Simulation summary

Compound	Space group	Case	Method	Volume [Å³ per atom]	experimental value
hexagonal SmLuS2F2	P6_3mc	-	PBE	20.0	-
tetragonal TiVNiAl7	I4/mmm	spin-paired calculation	r2SCAN	14.4	-
tetragonal CsMn2P2	I4/mmm	-	r2SCAN+rVV10	23.6	volume = 23.87 Å³/atom (diffraction)
Fe2NiRh	Pm-3m	-	r2SCAN	12.5	-
K2NaPuF8	I4/mmm	-	r2SCAN	15.5	-
orthorhombic K2TiAs2	Ibam	-	PBE	32.1	-
tetragonal Bi2O3	P4_2/nmc	-	PBE	18.0	Bi2O3 (P-421c): volume = 16.88 Å³/atom (diffraction)
monoclinic BP4S3I3	P2_1/m	-	r2SCAN+D4	29.0	-